| Formula | Space group | System | measured | Theory | Remark | Result |
|---|---|---|---|---|---|---|
| RbRaF₆ | Pm3̄ | - | - | DFT-HSE06 | - | near-Fermi-level density of states (DOS, window half-width ≈ 0.2 eV) 0.914 states/eV per atom; elastic constant C11 -30.61 GPa; elastic constant C12 58.78 GPa; elastic constant C44 13.66 GPa |
| RhAgCu2 | Pmm2 | - | - | DFT-PBEsol | - | formation energy from the elements 0.2 eV atom⁻¹ |
| MgCN₂ | Pnma | 3 GPa | - | optB86b-vdW | - | calculated bandgap 4.4 eV |
| Ba₂FeTaO₆ | Fm3̄m | - | - | DFT (LDA) | not the ground state | max. atomic spin moment ms 3.873 Bohr magnetons |
| Ga₄Al₂P₃As₃ | P4̄m2 | uniaxial strain ∥ [100]: +4.5% | - | r2SCAN+D4 | without LO-TO splitting | top zone-centre optical mode 430 cm⁻¹ |
| Ba2MgAu | P4/mmm | - | - | DFT-PBEsol | - | bulk resistivity × MFP, directional mean 13.64 10⁻¹⁶ Ω m²; ρ0λ within the basal plane 12.81 10⁻¹⁶ Ω m²; ρ0λ along c 15.68 10⁻¹⁶ Ω m²; VRH Poisson's ratio 0.279; aggregate compressional wave velocity VP 2.669 km/s; polycrystalline shear wave velocity 1.478 km/s |
| SrCu₂Te₂ | I4/mmm | - | - | DFT-PBEsol | doubtful: the gap is so narrow that the bands may be inverted | directionally averaged hole effective mass (harmonic mean) 0.415 m₀ |
| gray As | - | - | volume = 21.52 Å³/atom (299 K, diffraction) | r2SCAN+D3(BJ) | - | average volume per atom 22 Å^3/atom |
| LaFe₂Ga₂ | I4/mmm | - | - | MACE-MPA-0 (machine-learned potential) | - | average volume per atom 18 Å^3/atom |
| SrCaAu2P2 | Imm2 | - | - | DFT-r2SCAN | - | highest zone-center phonon frequency of the computed cell 317.4 cm⁻¹; enthalpy of mixing ΔH_mix from the P63/mmc end members SrAuP and CaAuP 10.14 meV per atom |
| CaSn₂S₃ | P3̄m1 | - | - | DD-RSH-CAM | - | calculated smallest direct gap 0.836 eV |
| L10 FePt | P4/mmm | - | volume = 13.70 Å³/atom (diffraction) | r2SCAN+rVV10 | - | average volume per atom 14 Å^3/atom |